DFT results

Within MACE-MPA-0 (machine-learned potential), Cu2ZnSi2 [C2/m] (-2% biaxial strain in the (001) plane) is found to have an E_strain of 4.894 meV atom⁻¹ and an average in-plane stress (tensile positive) of -2.635 GPa.
Ir3Co4Rh [P4mm] (at 1.5 GPa) was studied in GGA-PBEsol, where its net spin moment equals 0.70 μB per atom.
Within HSE, Fe10MnCo [P-1, triclinic] is found to have a net spin moment of 2.92 μB per atom.
Measurements on unstrained LuVO4 (I41/amd) find a band gap of 3.87 eV (luminescence excitation spectra). zircon LuVO4 (-1% [110] uniaxial strain) was studied in HSE, where its calculated electronic band gap equals 4.44 eV.
CuSiP2 [I-42d] (-2.4% uniaxial strain along [100]) was studied in HSE, where its calculated electronic band gap equals 0.00 eV.
MgNa2SnSe4 [I-4, tetragonal] was studied in MGGAC, where its calculated electronic band gap equals 2.98 eV.
Within r²SCAN, In2AlGaSe6 [P1, triclinic] (+2.25% strain along [001], no Poisson relaxation) is found to have a CBM effective mass of 0.19 mₑ.
K2CdSnI6 [R3] was studied in DD-RSH-CAM, where its calculated electronic band gap equals 2.33 eV.
Within rev-vdW-DF2, MoW2Se3Te3 [P3m1] is found to have a heat of formation of -0.14 eV per atom.
Hg4Se3S [P-1, triclinic] was studied in r2SCAN+D4, where its strong-absorption onset (α = 10 μm⁻¹) equals 2.586 eV, its refractive index n (λ = 589 nm) equals 3.425, its extinction coefficient k at 589 nm equals 0.183, its refractive index n (λ = 193 nm) equals 1.156 and its extinction coefficient k at 193 nm equals 1.947.
NbIr [Pmma] was studied in LDA, where its average DOS within approximately ±0.4 eV of the Fermi level equals 0.865 states/eV per atom.
Li2SrPH [Cmcm, orthorhombic] was studied in r2SCAN+rVV10, where its direction-averaged hole mass mh (harmonic mean) equals 0.472 mₑ.
Within GGA-PBEsol, UPd4Sn [F-43m] is found to have a theoretical density of 12.38 g/cm^3, a mean nearest-neighbour distance of 2.799 Å, a lattice parameter a of 7.487 Å and an average of the 6 shortest interatomic distances from the Pd site of 2.647 Å.
Within GGA-PBEsol, PdAu3Ga6 [P3m1, trigonal] (pressure: 16 GPa) is found to have an average DOS within approximately ±0.2 eV of the Fermi level of 0.268 states/eV per atom.
Zr3NbAl2C2 [P3m1, trigonal] was studied in r²SCAN, where its heat of formation equals -0.73 eV per atom.
Within rev-vdW-DF2, VSeS [Pm, monoclinic] (FM state) is found to have a lattice parameter a of 5.608 Å, a b-axis lattice constant of 3.239 Å, a cell parameter along the c axis of 12.17 Å, a theoretical density of 4.943 g/cm^3, a mean nearest-neighbour distance of 2.380 Å and an angle between the a and c axes of the conventional cell of 100.1 degrees.
Experiment gives Cd2Ta2O7 (Fd-3m) a volume of 12.71 Å³/atom (diffraction). Cd2Ta2O7 [C2/m, monoclinic] was studied in r²SCAN, where its cell volume per atom equals 15.6 Å^3/atom.
B2AsBi [R3m, rhombohedral] (-2% [11-20] uniaxial strain) was studied in r²SCAN, where its average strain perpendicular to the loading direction equals 0.292 %.
Within TPSS, Ca2FeTaO6 [P4/mmm] is found to have a net spin moment of 0.36 μB per atom.
Ge2Si [I4/mcm, tetragonal] was studied in r²SCAN, where its average DOS within approximately ±0.2 eV of the Fermi level equals 0.388 states/eV per atom.
Within r²SCAN, MgTl2HfTe4 [P4_2/mcm, tetragonal] is found to have an average DOS within approximately ±0.4 eV of the Fermi level of 0.217 states/eV per atom and an E − E(I-42m ordering) of 101.8 meV atom⁻¹.
Within GGA-PBEsol, PdNi2CuIn6 [Pm, monoclinic] is found to have a cell volume per atom of 18.3 Å^3/atom.
BaSr2MgTe4 [Cmmm, orthorhombic] (62% unlike-species pairs, P2/m ordering) was studied in HSE, where its energy per atom referenced to the P2/m-ordered phase with 46% unlike pairs equals -39.01 meV atom⁻¹.
Within HSE, AmOCl [P4/nmm, tetragonal] (+2.25% strain along [110], no Poisson relaxation) is found to have a highest spin moment of any atom of 5.442 μ_B.
cubic perovskite SrNbO3 was studied in PBEsol+DMFT, where its maximum long-time d-shell magnetic moment in the paramagnetic phase equals 0.144 μ_B, its largest unscreened (instantaneous) d-shell local moment equals 1.492 μ_B and its quasiparticle mass enhancement factor m*/mb equals 1.216.
VHfTaS6 [R3] was studied in r2SCAN+D3(BJ), where its average DOS within approximately ±0.2 eV of the Fermi level equals 0.394 states/eV per atom, its spin polarization around the Fermi energy equals 99.19 % and its highest spin moment of any atom equals 1.710 μ_B.
Hf4Ti2SiGe3 [Amm2, orthorhombic] (-1.2% [100] uniaxial strain) was studied in BLYP, where its average DOS within approximately ±0.2 eV of the Fermi level equals 0.902 states/eV per atom.
Within PBEsol+SOC, Rb3NiH6 [Fm-3m, cubic] is found to have an average DOS within approximately ±0.2 eV of the Fermi level of 0.319 states/eV per atom.
Au2Co2TeO6 [C2/m] (on the lattice of Ag2Co2TeO6) was studied in r2SCAN+rVV10, where its net spin moment equals 0.54 μB per atom.
Within r2SCAN+rVV10, Ga2PSb [Pmc2_1, orthorhombic] (remark: doubtful: it includes the strain energy of another functional's geometry) is found to have a heat of formation of -0.29 eV per atom.
Within PET-OMat-S (machine-learned potential), LiAg2PS4 [I-42m, tetragonal] is found to have a Hill shear modulus of 14.39 GPa, a Young's modulus (Voigt–Reuss–Hill average) of 38.84 GPa, an elastic stiffness c11 of 54.94 GPa, an elastic stiffness c12 of 32.27 GPa, an elastic stiffness c13 of 38.64 GPa and an elastic stiffness c33 of 62.44 GPa.
SeS [P1, triclinic] (pressure: 1.5 GPa) was studied in HSE06+D3, where its calculated electronic band gap equals 2.21 eV.